Experimentally, unstrained KNbO3 (R3m) has a highest zone-centre phonon of 600 cm⁻¹ (A1(TO) frequency). According to GGA-PBE, rhombohedral potassium niobium oxide (R3m, rhombohedral) (uniaxial [11-20] strain of -0.5%) (remark: without LO-TO splitting) has an ω_max(Γ) of 591 cm^-1.
In the lab, unstrained NbP (I41md) shows a highest zone-centre phonon of 391 cm⁻¹ (single crystal, Raman at room temperature). At the MACE-MPA-0 (machine-learned potential) level, niobium monophosphide (NbP) (I41md, tetragonal) (ε_biax = -2% in the (001) plane) (remark: without LO-TO splitting) shows an ω_max(Γ) of 299 cm^-1.
According to MACE-MPA-0 (machine-learned potential), YAgS2O8 (Amm2, orthorhombic) (remark: without LO-TO splitting) has an ω_max(Γ) of 1106 cm^-1.
At the PET-OMAD-S+D3(BJ) (machine-learned potential) level, Ga2AlAs3 (P3m1, trigonal) (ε_biax = +2.4% in the (0001) plane) (remark: without LO-TO splitting) shows an ω_max(Γ) of 362 cm^-1.
According to GGA-PBE, ScInN2 (R-3m, rhombohedral) (remark: without LO-TO splitting) has an ω_max(Γ) of 560 cm^-1.
At the PET-OMat-S (machine-learned potential) level, MoWO5 (Pmma, orthorhombic) (remark: without LO-TO splitting) shows an ω_max(Γ) of 823 cm^-1.
At the optB88-vdW level, CdI2-type magnesium diiodide (remark: without LO-TO splitting) shows an ω_max(Γ) of 266 cm^-1.
According to GGA-PBEsol, GeNiSi (F-43m, cubic) (remark: without LO-TO splitting) has an ω_max(Γ) of 274 cm^-1.
When unstrained La2O3 (P-3m1) is measured, the highest zone-centre phonon is 408 cm⁻¹ (single crystal, Raman spectroscopy). According to GGA-PBEsol, hexagonal lanthanum(III) oxide (under biaxial strain of +2.25% in the (0001) plane, other dimensions fixed) (remark: without LO-TO splitting) has an ω_max(Γ) of 425 cm^-1.
At the GGA-PBE level, KBiO2 (R-3m, rhombohedral) (remark: without LO-TO splitting) shows an ω_max(Γ) of 383 cm^-1.
In the lab, CuBr (F-43m) shows a highest zone-centre phonon of 135 cm⁻¹ (77 K, inelastic neutron scattering). According to GFN1-xTB (tight binding), γ-CuBr (F-43m) (remark: without LO-TO splitting) has an ω_max(Γ) of 169 cm^-1.
Measurements on InP (F-43m) find a highest zone-centre phonon of 304 cm⁻¹ (at room temperature, by Raman scattering, on a single crystal). At the LDA level, indium(III) phosphide (InP) (remark: without LO-TO splitting) shows an ω_max(Γ) of 303 cm^-1.
At the GGA-PBEsol level, FePI (Pmn21, orthorhombic) (remark: without LO-TO splitting) shows an ω_max(Γ) of 393 cm^-1.
Measurements on unstrained InAs (zinc blende, F-43m) find a highest zone-centre phonon of 217.3 cm⁻¹ (300 K, Raman). At the GFN1-xTB (tight binding) level, indium(III) arsenide (InAs) (ε_biax = -2.4% in the (001) plane) (remark: without LO-TO splitting) shows an ω_max(Γ) of 237 cm^-1.
According to MACE-MPA-0 (machine-learned potential), Zr3C2 (P63/mmc, hexagonal) (remark: without LO-TO splitting) has an ω_max(Γ) of 574 cm^-1.
According to SevenNet-l3i5 (machine-learned potential), CoZn5O6 (P3m1, trigonal) (remark: without LO-TO splitting) has an ω_max(Γ) of 516 cm^-1.